Formula  Space group  Case  lab value  Functional  Volume per atom [Å³ per atom]
IrPbPAs  No. 156  -2% biaxial strain in the (0001) plane  -  r²SCAN  24
Zn3Cd3S5Se  No. 156  +2% uniaxial strain along [11-20]  -  GGA-PBEsol  23
Si5C3Ge2  No. 44  -  -  GGA-PBE  15
Ti2SiGe  No. 47  -0.5% biaxial strain in the (001) plane  -  GGA-PBEsol  15
SnSiO4  P21/c  +1.2% biaxial strain in the (001) plane  -  r²SCAN  10
SrBa2TeO6  No. 148  -  -  r²SCAN  16
Ti2PbSrO6  No. 25  +2.4% uniaxial strain along [010]  -  SevenNet-l3i5 (machine-learned potential)  14
Mo3TaS5Te3  No. 6  +2.4% uniaxial strain along [100]  -  r2SCAN+D3(BJ)  21
Sn2GeC  No. 115  -2% biaxial strain in the (001) plane  -  r²SCAN  21
rock salt scandium(III) nitride  -  -0.8% uniaxial strain along [110]  unstrained ScN (Fm-3m): volume = 11.46 Å³/atom (diffraction)  SevenNet-l3i5 (machine-learned potential)  11
monostrontium ruthenate (SrRuO3)  No. 140  -2.4% uniaxial strain along [100]  unstrained SrRuO3 (Pnma): volume = 12.08 Å³/atom (diffraction)  SevenNet-0 (machine-learned potential)  12
ZrHf4N5  No. 166  -  -  rev-vdW-DF2  12